Calculated properties

Calculations on orthorhombic Pb3Sn2CGe4 (Imm2, No. 44) with r²SCAN yield a DOS near EF (about ±0.2 eV) of 0.153 states/eV per atom.
With GGA-PBEsol, we obtain for trigonal Zn2Cd2S3Te (P3m1, No. 156) a unit cell dimension a of 4.033 Å, a c-axis lattice parameter of 13.54 Å, a density of 5.044 g/cm³ and an average nearest-neighbor distance ⟨dNN⟩ of 2.437 Å.
Experiment gives K (Im-3m) a shear modulus of 1.3 GPa (bcc), a Young's modulus of 3.54 GPa (bcc, 90 K), a C11 of 3.7 GPa (300 K) and a C12 of 3.15 GPa (bcc, single crystal, 295 K). Calculations on K (Im-3m) with r²SCAN yield a DOS near EF (about ±0.2 eV) of 0.702 states/eV per atom, an average vF of 8.991 10⁵ m/s, a G_Hill of 1.27 GPa, a modulus of elasticity (Hill average) of 3.39 GPa, a C11 of 3.97 GPa and a C12 of 3.20 GPa.
With HSE06@PBE, we obtain for orthorhombic PHF2 (P212121, No. 19) (-1.5% biaxial strain in the (001) plane) a computed band gap of 4.09 eV.
With LDA, we obtain for Pb2NI (R-3m) a C13 of 46.08 GPa, a C33 of 104.7 GPa, a C44 of 34.03 GPa, a Poisson's ratio (Voigt–Reuss–Hill average) of 0.349, a longitudinal acoustic velocity (polycrystalline average) of 3.038 km s⁻¹ and a speed of sound (shear waves, polycrystal) of 1.462 km s⁻¹.
As measured, unstrained MgCl2 (R-3m) has a refractive index of 1.675 (at 589 nm). Calculations on tetragonal magnesium dichloride (MgCl2) (P42/mnm, No. 136) (-2% biaxial strain in the (001) plane) with GGA-PBE yield a frequency of the lowest Γ-point optical mode (negative values denote imaginary frequencies) of 30.81 cm⁻¹, an average high-frequency dielectric constant of 3.003, a long-wavelength index of refraction (isotropic average) of 1.733 and a birefringence (ne − no) of 0.011.
Calculations on BaCaHf2O6 (P4/mmm) with SevenNet-l3i5 (machine-learned potential) yield a G_Hill of 88.22 GPa, a modulus of elasticity (Hill average) of 224.0 GPa, a C11 of 326.1 GPa, a C12 of 83.61 GPa, a C13 of 77.74 GPa and a C33 of 329.6 GPa.
Calculations on monoclinic Ga2In4P3As3 (Cm, No. 8) with PET-OMat-S+D3(BJ) (machine-learned potential) yield a frequency of the lowest Γ-point optical mode (negative values denote imaginary frequencies) of 39.43 cm⁻¹.
Calculations on TaNbO4 (Cmmm) (at 5 GPa) with r²SCAN yield a unit cell dimension a of 6.952 Å, a b of 6.961 Å, a c-axis lattice parameter of 2.871 Å, a density of 8.076 g/cm³, an average nearest-neighbor distance ⟨dNN⟩ of 1.997 Å and a shortest Nb nearest-neighbour distance of 2.012 Å.
Calculations on a sheet of chromium phosphorus tetrasulfide (CrPS4) (-0.5% biaxial strain in its plane) with PET-OMat-S (machine-learned potential) yield an energy relative to the unstrained structure of 0.348 meV per atom and an average in-plane stress σ2D (+ tensile, − compressive) of -0.338 N/m.
When MgAl2S4 (Pnma) is measured, the optical gap is 4.33 eV (at 13 K, by optical absorption, on a single crystal). Calculations on spinel magnesium thioaluminate (-0.5% biaxial strain in the (001) plane) with GGA-PBEsol yield a computed band gap of 2.39 eV.
Calculations on a sheet of WMoTe3S with WC yield a CBM depth below vacuum of 3.90 eV.
With LDA, we obtain for monoclinic Sn3Si5 (C2/c, No. 15) (-3.6% uniaxial strain along [100]) a volume of 23.6 Å3/atom.
Calculations on RhCo (P3m1) with GGA-PBE yield a magnetic moment of 1.09 Bohr magnetons per atom.
With GGA-PBEsol, we obtain for orthorhombic Sn8AuNi (C222, No. 21) (-1.2% biaxial strain in the (100) plane) a volume of 23.1 Å3/atom.
Calculations on Ruddlesden–Popper TiLaKO4 (at 5 GPa) with GGA-PBEsol yield an ε(0) of 20.5.
Calculations on orthorhombic Al2InSc2N5 (Immm, No. 71) (-1.5% uniaxial strain along [100]) with r²SCAN yield a longest center-to-vertex distance in the Sc coordination polyhedron of 2.280 Å and an average lateral strain of 0.313 %.
Calculations on tetragonal SnZnLu6C2 (P4/mmm, No. 123) with PET-MAD-S 1.6 (machine-learned potential) yield a frequency of the lowest Γ-point optical mode (negative values denote imaginary frequencies) of 61.67 cm⁻¹.
With GGA-PBEsol, we obtain for hexagonal TlGeN2 (P63/mmc, No. 194) (at 6 GPa) a unit cell dimension a of 3.441 Å, a c-axis lattice parameter of 11.74 Å, a density of 8.419 g/cm³, an average nearest-neighbor distance ⟨dNN⟩ of 1.888 Å, a shortest Tl nearest-neighbour distance of 2.315 Å and a longest center-to-vertex distance in the Tl coordination polyhedron of 2.315 Å.
With GGA-PBEsol, we obtain for tetragonal RhCoRu (I4mm, No. 107) (on the lattice of RuCoNi) a DOS near EF (about ±0.2 eV) of 1.172 states/eV per atom, an average vF of 4.022 10⁵ m/s, a spin polarisation in the vicinity of the Fermi level of 4.01 %, a Drude plasma energy ħω_p averaged over directions of 7.524 eV, an in-plane Drude plasma frequency of 8.210 eV and a free-carrier plasma energy in the c direction of 5.920 eV.
With B3LYP, we obtain for CoZnO3 (R-3) (+1% uniaxial strain along [0001]) a largest local spin magnetic moment μ_spin of 0.533 Bohr magnetons.
With GGA-PBE, we obtain for SnO2 (P3121) (+1% biaxial strain in the (10-10) plane) an energy relative to the unstrained structure of 0.310 meV per atom and a ⟨σ∥⟩ (tension positive) of 0.323 GPa.
Measurements on SnS2 (P-3m1) find a band gap of 2.2 eV (n-type). Calculations on berndtite (tin(IV) sulfide) (P-3m1, No. 164) with HSEsol yield a computed band gap of 1.99 eV.
With GGA-PBEsol, we obtain for monoclinic Cd3Mn3O8 (C2/m, No. 12) a unit cell dimension a of 10.83 Å, a b of 5.848 Å, a c-axis lattice parameter of 6.292 Å, a density of 6.250 g/cm³, an average nearest-neighbor distance ⟨dNN⟩ of 1.987 Å and a conventional-cell β of 122.8 deg.